Ce₂ZrO₆ (space group P-3m1, trigonal) was studied in DFT (PBE), where its volume equals 13 Å3/atom.
Within HSE06@PBE, a freestanding sheet of Ga₃Te₂Se (space group Cm, monoclinic) (2-layer slab) (remark: doubtful) is found to have an E_vac − E_CBM of 3.6 eV.
SnC2SiO8 (space group Imm2) was studied in PW91, where its direction-averaged hole mass mh (harmonic mean) equals 2.357 m_e.
Within DFT (r2SCAN), the (100) surface of Ti2SiGe3 (space group C2) (6.5 Å film) is found to have a calculated VBM–CBM gap of 0.0 eV.
Within r²SCANh, a neutral Ge interstitial in germanium nitride (space group I-43d, cubic) (28-atom host supercell) is found to have a calculated largest energy gap near the Fermi level of 1.032 eV and a calculated energy separation between the highest filled and lowest empty states of 1.032 eV.
Within PW91, neutral antisite Co on the Cl sublattice in a sheet of cobalt chloride (36-atom host supercell) (remark: doubtful) is found to have an E_vac − E_CBM of 5.8 eV.
Within DFT (PBEsol), Pb₃Cd₂Te₅ (space group C2/m, monoclinic) is found to have an a of 14.64 Å, a b-axis lattice constant of 4.441 Å, a cell length c of 10.81 Å and an angle β between the conventional lattice vectors a and c of 118.9 degrees.
A Zr dopant on a Ta site in ferroelectric lithium tantalate (1 of 8 replaced) was studied in DFT (PBEsol), where its a equals 5.163 Å, its cell length c equals 13.86 Å, its average bond length at the dopant site (6 nearest neighbors) equals 2.077 Å and its relative change in mean atomic volume equals 1.323 %.
a wurtzite boron nitride(11-20) slab (slab thickness = 8.9 Å) was studied in DFT (PBE) (remark: doubtful: it includes the strain energy of another functional's geometry), where its specific surface energy equals 2.2 J/m².
Within DFT (PBEsol), Se substituting for P (site 5 of 5) in TaWMo3P5 (space group P3m1) (20% Se) is found to have a mean density of states in a window of roughly ±0.4 eV centred on EF of 0.492 states/eV per atom.
A neutral Mg vacancy defect (site 2 of 2) in Mg₃Zn₂O₅ (space group R-3m, rhombohedral) (40-atom host supercell) was studied in r²SCAN+D3(BJ)-ATM, where its net spin magnetisation per cell equals 1.948 Bohr magnetons and its highest spin moment of any atom equals 0.173 Bohr magnetons.
Within DFT (PBEsol), HfMgB₄ (space group Immm, orthorhombic) (remark: doubtful: it includes the strain energy of another functional's geometry) is found to have a formation enthalpy of -0.6 eV/atom.
Within DFT (PBE), neutral antisite Si on the Hf sublattice (site 2 of 2) in Hf₂GeSiO₈ (space group I-4, tetragonal) (24-atom host supercell) is found to have an average outward displacement of the defect's nearest neighbors of -0.039 Å and a maximum atomic displacement in the host lattice of 0.355 Å.
Within DFT (PBEsol), a SnSiO₄(010) slab (space group Cmmm, orthorhombic) (slab thickness = 9.7 Å) is found to have an average nearest-neighbour interatomic distance of 1.849 Å, a film thickness measured between the outermost atomic centers of 8.772 Å and a smallest interatomic separation of 1.726 Å.
Within PET-MAD-S 1.6 (machine-learned potential), a tetragonal strontium carbide(110) slab (slab thickness = 5.8 Å) is found to have a specific surface energy of 0.4 J/m².
A sheet of In3GaTe2Se2 (space group Cm) (1 layer) was studied in PBE0@PBE, where its calculated VBM–CBM gap equals 2.6 eV.
Within PW91, a SrAl₂Si₂(10-11) slab (space group P-3m1, trigonal) (slab thickness = 9.7 Å) is found to have a calculated VBM–CBM gap of 0.0 eV.
Within DFT (r2SCAN), a TaW(100) slab (space group C2/m, monoclinic) (slab thickness = 11.2 Å) is found to have a mean density of states in a window of roughly ±0.2 eV centred on EF of 0.881 states/eV per atom.
Within DFT (PBEsol), Sb substituting for Te (next to 3 Cd and 1 Mg) in MgCdTe2 (space group P3m1) (1 in 18) (remark: doubtful) is found to have a net spin magnetisation per cell of 0.485 Bohr magnetons and a highest spin moment of any atom of 0.081 Bohr magnetons.
Within RPBE, SnGeO₄ (space group Cmmm, orthorhombic) (remark: doubtful: it includes the strain energy of another functional's geometry) is found to have a formation enthalpy of -1.4 eV/atom.
Hf₃S₄Se₂ (space group Cm, monoclinic) was studied in DFT (PBE) (remark: doubtful), where its electron band mass equals 0.51 m_e.
Within DFT-LDA, an O dopant on a N site in Zr₂AlN MAX phase (12.5% O-doped) is found to have a mean density of states in a window of roughly ±0.4 eV centred on EF of 0.397 states/eV per atom.
A neutral W vacancy defect in WSiC₂ (space group P3m1, trigonal) (36-atom host supercell) was studied in MS2, where its mean density of states in a window of roughly ±0.4 eV centred on EF equals 0.328 states/eV per atom.
Within DFT (PBE), Ta₂NbVN₄ (space group P3m1, trigonal) is found to have a mean density of states in a window of roughly ±0.4 eV centred on EF of 0.285 states/eV per atom.
An O dopant on a C site in MgZrInC (space group P-6m2, hexagonal) (1 of 8 replaced) was studied in r²SCAN+rVV10, where its mean density of states in a window of roughly ±0.4 eV centred on EF equals 0.266 states/eV per atom.
a CdZn₃S₄(010) slab (space group Amm2, orthorhombic) (slab thickness = 14.0 Å) was studied in DFT (PBEsol), where its specific surface energy equals 1.4 J/m².
An Al dopant on a Ga site in α-gallium nitride (1 of 24 replaced) was studied in DFT (r2SCAN), where its a equals 3.180 Å, its cell length c equals 5.176 Å, its average bond length at the dopant site (4 nearest neighbors) equals 1.896 Å and its relative change in mean atomic volume equals -0.360 %.
Within DFT (PBE), the (010) surface of Ga2AlPAs2 (space group Imm2) (12.0 Å film) is found to have an average nearest-neighbour interatomic distance of 2.412 Å, a film thickness measured between the outermost atomic centers of 10.46 Å and a smallest interatomic separation of 2.360 Å.
Within PBE+D3, a MgCd₂Zn₂Te₅(010) slab (space group Imm2, orthorhombic) (slab thickness = 4.5 Å) (remark: doubtful: it includes the strain energy of another functional's geometry) is found to have a specific surface energy of 0.4 J/m².
Within DFT (r2SCAN), a freestanding sheet of WSeTe (space group P6₃mc, hexagonal) (1 layer thick) is found to have a calculated VBM–CBM gap of 1.4 eV.
wurtzite gallium phosphide (space group P6₃mc, hexagonal) was studied in DFT-LDA, where its volume equals 20 Å3/atom. Measurements on GaP (F-43m) find a volume of 20.24 Å³/atom (diffraction).
lithium hexafluoroplatinate(IV) (space group P4₂/mnm, tetragonal) was studied in DFT (PBEsol), where its a equals 4.636 Å, its cell length c equals 9.166 Å, its crystallographic density Dx equals 5.444 g/cc, its average nearest-neighbour interatomic distance equals 1.962 Å and its smallest interatomic separation equals 1.949 Å. Experimentally, Li2PtF6 (P42/mnm) has a = 4.65, c = 9.14 Å (trirutile). Experimentally, Li2PtF6 (Na2SnF6 type, P21/c) has a density of 5.41 g/cm³ (X-ray).